DFT results

## CoF2 (P42/mnm), under -1.6% of biaxial strain in the (001) plane
DFT (PBEsol) results
largest spin moment on one atom: 2.517 μB
experimental value: unstrained CoF2 (P42/mnm): ordered moment 2.57 μB (for Co, at a low temperature)

## KCuMnS2 (No. 119), (100)-oriented surface, t_film = 3.9 Å
DFT (PBEsol) results
largest spin moment on one atom: 4.082 μB